| Formula | Symmetry | Case | Functional | Remark | Result | observed |
|---|---|---|---|---|---|---|
| AgCsO | Cmcm | - | r2SCAN meta-GGA | - | clamped-ion permittivity ε∞ computed with the r2SCAN functional 4.08 | - |
| Mg6Tb | R-3m | NM calculation | DFT (PBE) | - | cell volume per atom 24.4 Å3/atom | - |
| NbAcRa2O6 | C2/m | - | HSE06 hybrid DFT | - | calculated minimum direct energy gap 4.58 eV | - |
| Sc2NiIr5B | I4mm | - | r2SCAN meta-GGA | - | largest local moment 0.59 Bohr magnetons; spontaneous magnetization 0.08 T; unsigned degree of spin polarisation at EF 6 %; energy of the lowest non-ferromagnetic order relative to the ferromagnetic state 29 meV per magnetic atom | - |
| NaH2Cl | P6_3/mmc | - | HSE06 hybrid DFT | - | calculated band gap 6.48 eV | - |
| LaZn3 | Cmcm | - | DFT (PBE) | - | ΔHf -0.33 eV atom⁻¹ | - |
| rock-salt HgTe | Fm-3m | - | r²SCAN+D4 | - | net magnetic moment μ 0.00 μ_B/atom | - |
| Na3ICl2 | Cmcm | - | DFT (PBE) | - | cell volume per atom 32.6 Å3/atom | - |
| VMn2F6 | P-31m | - | HSE06 hybrid DFT | - | ΔHf -2.98 eV atom⁻¹ | - |
| CuZr2Sb3 | P-4m2 | compare: mixture | DFT (PBE) | - | volume per atom (PBE) 22.32 Å3/atom; energy of formation calculated with the PBE functional -0.471 eV atom⁻¹ | volume = 22.51 Å³/atom (diffraction) |
| ordered Ba0.5Sr0.5S | P4/nmm | - | r²SCAN+rVV10 | - | ρ 3.99 g/cm³; energy relative to the most stable decomposition products 25 meV per atom; cohesion energy 5.02 eV atom⁻¹ | - |
| Be7Se2I10 | C222 | - | r2SCAN meta-GGA | - | net magnetic moment μ 0.00 μ_B/atom | - |
| V2Ni3S6 | R-3 | - | r2SCAN meta-GGA | - | ρ 4.64 g/cm³; energy relative to the most stable decomposition products 12 meV per atom; cohesion energy 4.54 eV atom⁻¹; DOS(EF) 0.03 per eV per atom | - |
| Ni2HfSi2 | I4/mmm | - | r2SCAN meta-GGA | - | ΔHf -0.77 eV atom⁻¹ | - |
| CrTiTaO6 | P42nm | - | r²SCAN+U | - | net magnetic moment μ 0.00 μ_B/atom | - |
| ordered LiBa0.5Sr0.5H3 | Fm-3m | - | r2SCAN meta-GGA | - | ΔHf -0.61 eV atom⁻¹ | - |
| Ti2O3F2 | Cmmm | compare: mixture | DFT (PBE) | - | volume per atom (PBE) 13.05 Å3/atom; energy of formation calculated with the PBE functional -3.170 eV atom⁻¹ | - |
| NbNiF6 | R-3 | - | DFT (PBE) | - | cell volume per atom 14.8 Å3/atom | - |
| Be4BaO5 | C2/m | - | r2SCAN meta-GGA | - | shear modulus 102 GPa; tensile modulus 247 GPa | - |
| LiTa3N4 | Pnnm | - | r2SCAN meta-GGA | - | net magnetic moment μ 0.00 μ_B/atom | - |
| LiSnF3 | R-3 | - | HSE06+D3 | - | calculated band gap 3.32 eV | - |
| Pt2ThLu | Pmn2_1 | - | r2SCAN meta-GGA | - | ρ 14.66 g/cm³; energy relative to the most stable decomposition products 31 meV per atom; cohesion energy 6.74 eV atom⁻¹; DOS(EF) 0.73 per eV per atom | - |
| Sn3Pt2IrHf3 | Imm2 | NM calculation | DFT (PBE) | - | ΔHf -0.87 eV atom⁻¹ | - |
| Ni4MnO5 | R-3m | - | r²SCAN linear response, Monte Carlo | - | linear-response Néel temperature TN 395 K | - |
| TlNaK2F6 | Fm-3m | - | HSE06 hybrid DFT | - | calculated minimum direct energy gap 5.70 eV | - |
| lithium hexafluoromanganate(IV) | P4_2/mnm | - | r²SCAN+U | - | cell volume per atom 10.1 Å3/atom | Li2MnF6 (P-3m1): volume = 10.44 Å³/atom (diffraction) |
| KLaO2 | R-3m | - | r²SCAN+U | - | net magnetic moment μ 0.00 μ_B/atom | - |
| Ta3B2 | P4/mbm | - | DFT (PBE) | - | shear modulus 186 GPa; tensile modulus 452 GPa | - |
| ThCaAs2S2 | Pm | - | DFT (PBE) | - | calculated band gap 0.27 eV | - |
| Sn5S2I6 | C2/m | - | HSEsol | - | calculated band gap 1.76 eV | - |
| Tb3BO6 | Cmc21 | - | DFT (PBE) | 4f moments left out | net magnetic moment μ 0.00 μ_B/atom | - |
| (H3O)Cl·H2O | Pm | - | r²SCAN+rVV10 | - | ΔHf -1.00 eV atom⁻¹ | - |